Computed values

At the EAM (force field) level, TaWCo3Cu (space group R3m) (+0.5% biaxial strain in the (0001) plane) shows a volume of 13 Å³ per atom.
At the DFT (LDA) level, ordered Sn0.5Ge0.5Pb7 (space group P-4m2) shows a calculated band gap of 0.0 eV.
At the PET-OMat-S (machine-learned potential) level, ZrFe6Si6 (space group Cmmm) (+0.75% uniaxial strain along [1-100]) shows an energy relative to the unstrained cell of 0.399 meV/atom and a uniaxial stress, positive in tension of 1.388 GPa.
At the DFT (PBEsol) level, tetragonal TlInSe2 (space group I4/mcm) shows a lowest optical phonon at the zone centre (negative if imaginary) of 18.10 cm⁻¹.
At the PET-OMat-S (machine-learned potential) level, RbKDy2S4 (space group C2/m) shows a volume of 27 Å³ per atom.
According to r²SCAN+rVV10, Sn3SSe5 (space group P3m1) has a hole mass (harmonic mean over directions) of 0.586 m_e.
According to PET-OMAD-S (machine-learned potential), CdSiN2 (space group P3m1) (lattice fixed to that of ZnSiN2) has a bulk modulus of 280 GPa.
At the DFT (PBE) level, Ni2AuAg (space group Pmm2) shows a magnetic moment of 0.2 μB per atom.
According to revPBE, Fe2Ni (space group P-3m1) (under biaxial strain of -0.75% in the (10-10) plane) has a magnetic moment of 1.9 μB per atom.
At the EAM (force field) level, Fe2PtPdNi8 (space group P2/m) (under biaxial strain of +2% in the (001) plane) shows an energy relative to the unstrained cell of 8.418 meV/atom and a mean in-plane stress, positive in tension of 5.677 GPa.
At the DFT (PBE) level, ordered Sc0.5In0.5N (space group R-3m) (uniaxial strain ε = +3% along [0001]) shows a hole mass (harmonic mean over directions) of 0.437 m_e, an energy relative to the unstrained cell of 10.44 meV/atom and a uniaxial stress, positive in tension of 9.138 GPa.
At the PET-OMat-S (machine-learned potential) level, LaRhSn3 (space group I4mm) shows a volume of 26 Å³ per atom.
According to DFT (PBE), GeS2 (space group I-42d) has a volume of 25 Å³ per atom. As measured, it has a volume of 22.88 Å³/atom (diffraction).
According to DFT (PBE), Mg4Zn3O7 (space group Imm2) (under biaxial strain of +3% in the (010) plane) has a volume of 10 Å³ per atom.
According to DFT (PBEsol), VNbC2 (space group P-6m2) has an elastic constant C13 of 222.3 GPa, an elastic constant C33 of 486.5 GPa, an elastic constant C44 of 121.6 GPa, a Poisson's ratio (Hill average) of 0.297, a longitudinal speed of sound in a polycrystal of 8.502 km/s and a transverse speed of sound in a polycrystal of 4.570 km/s.
According to DFT (PBEsol), L10 PtZn has a density of 15.49 g/cm³, a mean distance to the nearest neighbour of 2.651 Å, a lattice constant a of 2.843 Å, a lattice constant c of 3.456 Å and a mean distance from the Pt site to its 12 nearest neighbours of 2.715 Å. In experiments on PtZn (P4/mmm), a = 2.864, c = 3.51 Å (diffraction).
At the r²SCAN+D3(BJ) level, ZrSnTe4 (space group P-3m1) (under biaxial strain of -0.5% in the (0001) plane) shows a volume of 32 Å³ per atom.
According to PBE0, MnS (space group R-3m) (lattice fixed to that of MnSe) has a magnetic moment of 0.0 μB per atom.
According to DFT (r2SCAN), 19H-SiC (under biaxial strain of +0.5% in the (10-10) plane) has a volume of 10 Å³ per atom. When unstrained SiC (P3m1) is measured, the volume is 10.34 Å³/atom (diffraction).
According to PET-OMat-S (machine-learned potential), ordered HgS0.5Se0.5 (space group P3m1) has a shear modulus (Hill average) of 15.45 GPa, a Young's modulus (Hill average) of 41.50 GPa, an elastic constant C11 of 65.52 GPa, an elastic constant C12 of 36.77 GPa, an elastic constant C13 of 29.07 GPa and an elastic constant C33 of 76.36 GPa.
At the PBE0@PBE level, PbSn2O3 (space group P4/nmm) (+1.5% [001] uniaxial strain, lateral dimensions fixed) shows a calculated smallest direct gap of 2.678 eV.
At the DFT (PBEsol) level, SnZr2O6 (space group C2) (remark: doubtful) shows a hole mass (harmonic mean over directions) of 4.902 m_e.
According to DFT (PBEsol), ordered Ga0.5Al1.5O3 (space group R-3) (R-3-ordered, unlike-pair fraction 50%) has an energy relative to the R3 order of 3.133 meV/atom.
At the DFT (PBEsol) level, α-quartz SiO2 (space group P3221) (at 16 GPa) shows an electron effective mass of 0.46 electron masses. In experiments on SiO2 (amorphous), the electron mass is 0.5 m_e (film, tunnelling effective mass, thermally grown thin oxide, Fowler-Nordheim tunnelling).
According to EAM (force field), Fe2PtPd2Ni3 (space group Pmm2) (remark: without LO-TO splitting) has a highest zone-center phonon of 264 cm⁻¹.
According to DFT (PBE), wurtzite ZnTe has a volume of 29 Å³ per atom. In experiments on it, the volume is 27.59 Å³/atom (diffraction).
At the DFT (PBEsol) level, WN (space group P63/mmc) (under biaxial strain of -1.5% in the (0001) plane) shows a strain normal to the (0001) plane of 0.872 %.
According to DFT (PBEsol), Ru2Ir2Co (space group R3m) (uniaxial strain ε = +3% along [0001]) has a magnetic moment of 0.3 μB per atom.
According to SevenNet-0 (machine-learned potential), ordered Sn0.5Si0.5O2 (space group P-3m1) has an elastic constant C44 of 17.50 GPa, a Poisson's ratio (Hill average) of 0.380, a longitudinal speed of sound in a polycrystal of 7.171 km/s, a transverse speed of sound in a polycrystal of 3.160 km/s and an elastic Debye temperature of 376.2 K.
According to r²SCAN+rVV10, NbMoN2 (space group Imm2) (+1.5% biaxial strain in the (001) plane) has a density of states within about 0.2 eV of the Fermi level of 0.363 states/eV per atom.
At the GW (G0W0@PBE) level, antiperovskite Li3OCl (+2.25% equibiaxial strain in (111), other strain components zero) shows a calculated band gap of 6.9 eV.
According to optB86b-vdW, CsGeI3 (space group R3m) (+1% biaxial strain in the (11-20) plane, other dimensions held) has an electron effective mass of 0.25 electron masses.